Task: estimate the HISS result for Mg4Ag5Bi (space group P4/mmm).
Answer: calculated band gap 0.00 eV

Q: What does PBEsol give for the (001) surface of Sn2Se3 (space group Pnma) (21.4 Å film)?
A: The electron affinity is 4.60 eV.

Task: estimate the r2SCAN+rVV10 result for Sb_{Se} (next to 3 Cd and 1 Mg) in MgCd6ZnSe8 (space group I-4m2) (1/16 substitution) (remark: doubtful).
Answer: net spin moment of the cell 1 μB and largest spin moment on one atom 0.323 μB

Task: estimate the HSE06 result for Cu_{S}^{×} (next to 3 Cu and 1 Zr) in a sheet of Cu2ZrS3 (periodic cell with 36 atoms) (remark: doubtful).
Answer: electron affinity 4.18 eV

Q: What does HSE06 give for Rb2CdF4 (space group I4/mmm)?
A: The calculated band gap is 5.86 eV.

Q: What does r²SCAN give for Sn_{i}^{×} in Sr3Zn2Sn2 (space group Immm) (periodic cell with 35 atoms)?
A: The density of states within about 0.4 eV of the Fermi level is 0.414 states/eV per atom.

Task: estimate the PBEsol result for TiZrCoSi2 (space group F222) (remark: doubtful: it relaxed to a cell whose proportions differ from the given one's by over 8%).
Answer: density of states within about 0.4 eV of the Fermi level 0.887 states/eV per atom, spin polarisation near the Fermi level 16.47 %, shear modulus (Hill average) 52.48 GPa, Young's modulus (Hill average) 141.7 GPa, largest spin moment on one atom 0.568 μB and Poisson's ratio (Hill average) 0.350

Task: estimate the LDA result for a (110) film of PdCd (about 11 Å thick, with Hg for the outermost Cd) (remark: doubtful).
Answer: density of states within about 0.2 eV of the Fermi level 0.452 states/eV per atom

Task: estimate the HSE06 result for Ga3AlAs4 (space group P-4m2) (remark: doubtful: the k-mesh, or the interpolation on it, may be too coarse).
Answer: calculated gap between filled and empty levels 1.708 eV

Task: estimate the vdW-DF2 result for Va_{Cu}^{×} in Mg2IrCu3 (space group R-3m) (24-atom supercell, elemental reference states) (remark: doubtful: it includes the strain energy of another functional's geometry).
Answer: formation energy 0.27 eV

Task: estimate the TPSSh result for S_{I} (site 3 of 6) in magnesium iodide (space group P3m1) (1/24 substitution).
Answer: calculated widest gap near the Fermi level 3.086 eV, calculated gap between filled and empty levels 0.969 eV, net spin moment of the cell 1 μB and largest spin moment on one atom 0.448 μB

Task: estimate the r2SCAN+SOC result for the (110) face of Pd3CuIn2 (space group P4/mmm) (d_slab = 4.6 Å).
Answer: calculated band gap 0.00 eV

Q: What does optB88-vdW give for In_{Ge} in GeAs2Te4 (space group R-3m) (1/4 substitution) (remark: doubtful: it includes the strain energy of another functional's geometry)?
A: The substitution energy is -0.28 eV.

Task: estimate the HSE06 result for a (10-10) film of MgNi2In (thickness ≈ 11 Å, indices referred to the ordered cell, Al substituted for the outermost In).
Answer: calculated band gap 0.00 eV

Q: What does r²SCAN give for Mo_{Ta}^{×} (site 1 of 2) in Ta2W2MoSi10 (space group Fmm2) (45-atom supercell, elemental reference states)?
A: The formation energy is -0.20 eV.

Task: estimate the SevenNet-l3i5+D3(BJ) (machine-learned potential) result for the (11-20) face of Sr2YSbO6 (space group R-3) (d_slab = 5.9 Å).
Answer: surface energy 1.31 J/m²

Q: What does LDA give for Va_{Se}^{×} (next to 1 Hf and 2 Zr) in Hf3ZrS6Se2 (space group Pm) (periodic cell with 24 atoms) (remark: doubtful: the moment doesn't fit the electron count, so bands are partly filled on this k-mesh)?
A: The net spin moment of the cell is 1.709 μB and the largest spin moment on one atom is 0.242 μB.

Q: What does DSH give for BaHBr2 (space group P2/m)?
A: The calculated widest gap near the Fermi level is 7.322 eV and the calculated gap between filled and empty levels is 7.322 eV.

Q: What does r²SCAN give for the (100) face of Ba4Sr4Ca5 (space group I4/m) (d_slab = 22.2 Å)?
A: The density of states within about 0.2 eV of the Fermi level is 1.337 states/eV per atom.

Task: estimate the WC result for FeZn2 (space group I41/amd).
Answer: density of states within about 0.4 eV of the Fermi level 0.567 states/eV per atom, spin polarisation near the Fermi level -44.59 % and largest spin moment on one atom 2.283 μB

Q: What does PBEsol give for the (010) face of imiterite Ag2HgS2 (d_slab = 15.7 Å)?
A: The ionization potential is 5.36 eV.

Task: estimate the DD-r2SCANH result for 4H-tin(IV) sulfide.
Answer: calculated widest gap near the Fermi level 2.475 eV and calculated gap between filled and empty levels 2.475 eV
In experiments on SnS2 (P63mc), the band gap is 2.22 eV (4-layer polytype, optical absorption).

Task: estimate the r²SCAN result for the (10-10) surface of ScAuIn (space group P63/mmc) (16.5 Å film).
Answer: work function 3.07 eV

Task: estimate the rVV10 result for a sheet of nickel phosphorus triselenide (space group C2/m) (layer count 1) (remark: not the ground state).
Answer: cleavage energy 0.37 J/m²

Q: What does PBEsol give for the (110) face of RhPd4Ni4 (space group I4/mmm) (d_slab = 11.2 Å)?
A: The net magnetic moment is 0.60 μB per atom.

Q: What does r²SCAN give for TaNb2Si2Ge4 (space group P1)?
A: The mean distance from Si to its 10 nearest neighbours is 2.753 Å.

Q: What does r²SCAN give for a (110) film of Sr2AuBi (thickness ~8 Å, As replacing the outermost Bi atoms)?
A: The electron affinity is 2.61 eV.

Task: estimate the vdW-DF2 result for Mn_{Ga} in chalcopyrite copper gallium telluride (space group I-42d) (1/10 substitution) (remark: doubtful: it includes the strain energy of another functional's geometry).
Answer: substitution energy 0.38 eV

Task: estimate the HSE06 result for the (110) face of CoPtNi3Al3 (space group P4mm) (d_slab = 8.0 Å).
Answer: calculated band gap 0.00 eV

Q: What does r²SCAN give for a sheet of In4Al3GaS6Se2?
A: The formation energy is -0.80 eV per atom.

Task: estimate the PBE0 result for Ge substituting for Si in MgAg2SiSe4 (space group I-42m) (1 in 4).
Answer: calculated widest gap near the Fermi level 2.261 eV and calculated gap between filled and empty levels 2.261 eV

Q: What does HISS give for La_{Rh}^{×} (site 2 of 3) in La2Rh4AuAs3 (space group P-4m2) (periodic cell with 30 atoms) (remark: doubtful: the average over energy may be far from the value at the Fermi level itself, and can even change the other way)?
A: The density of states within about 0.4 eV of the Fermi level is 0.334 states/eV per atom.